Computed values

Within r2SCAN+D3(BJ), rhombohedral LaCaAsSe (space group #160) is found to have an atomic volume of 27.9 A^3/atom.

tetragonal Al₂GaIn₂N₅ (space group #119) was studied in DFT-r2SCAN, where its atomic volume equals 12.5 A^3/atom.

rhombohedral TaSc₂LiO₆ (space group #146) (biaxially strained by +0.75% in the (0001) plane) was studied in optPBE-vdW, where its atomic volume equals 12.0 A^3/atom.

monoclinic In₂C₃N₆ (space group #12) (-1.5% axial strain in the [100] direction) was studied in DFT-HSE06, where its atomic volume equals 11.6 A^3/atom.

Within DFT (LDA), orthorhombic AlZnMg₆ (space group #38) is found to have an atomic volume of 19.5 A^3/atom.

Cd5SSe2Te2 (space group R3m) was studied in DFT-HSE06, where its atomic volume equals 24.4 A^3/atom.

Within MACE-MPA-0 (machine-learned potential), Ba3Lu4O9 (space group R-3) is found to have an atomic volume of 16.4 A^3/atom. Measurements on Ba3Lu4O9 (R3) find a volume of 16.24 Å³/atom (diffraction).

monoclinic SnHgAg₂S₃Se (space group #8) (-1% axial strain in the [010] direction) was studied in AM05, where its atomic volume equals 24.9 A^3/atom.

Within r2SCAN+D3(BJ)+SOC, ZrNb2CN2 (space group I4/mmm) is found to have an atomic volume of 11.3 A^3/atom.

Within rVV10, trigonal ZrHf₂Se₄Te₂ (space group #156) is found to have an atomic volume of 27.7 A^3/atom.

Within DFT-r2SCAN, AgZnSH (space group R-3m) is found to have an atomic volume of 15.5 A^3/atom.

Within HISS+SOC, tetragonal OsNaCsO₄ (space group #82) is found to have an atomic volume of 23.6 A^3/atom.

Within SevenNet-l3i5 (machine-learned potential), tetragonal Zn₂Mg₃Te₅ (space group #119) is found to have an atomic volume of 32.6 A^3/atom.

LaAuSO2 (space group P21) was studied in DFT-PBEsol, where its atomic volume equals 19.9 A^3/atom.

Within vdW-DF, triclinic NiO₂F₂ (space group #2) (+1.2% axial strain in the [010] direction) is found to have an atomic volume of 12.2 A^3/atom.

Within PET-OMat-S (machine-learned potential), wurtzite ZnS (space group P63mc) is found to have an atomic volume of 20.2 A^3/atom. Experimentally, ZnS (P63mc) has a volume of 19.81 Å³/atom (diffraction).

tetragonal AgTi₂ (space group #139) was studied in optB88-vdW, where its atomic volume equals 17.3 A^3/atom.

tetragonal InRhIrTi (space group #119) was studied in PET-OMAD-S (machine-learned potential), where its atomic volume equals 15.3 A^3/atom.

Within OFR2, trigonal Al₂B (space group #164) is found to have an atomic volume of 12.6 A^3/atom.

Within DFT-r2SCAN, rhombohedral Al₃ScInN₅ (space group #160) (-2.4% axial strain in the [0001] direction) is found to have an atomic volume of 12.0 A^3/atom.

Within DFT-HSE06, tetragonal RaLi₂GeSe₄ (space group #121) is found to have an atomic volume of 26.8 A^3/atom.

trigonal Al₃In₃Sb₂As₄ (space group #156) was studied in DFT-r2SCAN, where its atomic volume equals 27.8 A^3/atom.

Ga2Al2N3As (space group P3m1) (+1% biaxial strain in the (0001) plane) was studied in rMS-RPBEl, where its atomic volume equals 13.6 A^3/atom.

In2AlN3 (space group Cmc21) was studied in DFT-PBEsol, where its atomic volume equals 13.5 A^3/atom.